Computed values

compound; symmetry; system; theory; result; lab value
K3Ag3SbAs; R3m, rhombohedral; at p = 3 GPa; HISS; "theoretical smallest direct gap 1.744 eV; median energy of the optical transitions 3.758 eV"; -
famatinite-type In3GaAs4; -; -1.5% axial strain in the [001] direction; CAM-B3LYP; theoretical smallest direct gap 2.569 eV; unstrained In3GaAs4 (alloy, F-43m): band gap 0.57 eV (13 K, photoluminescence)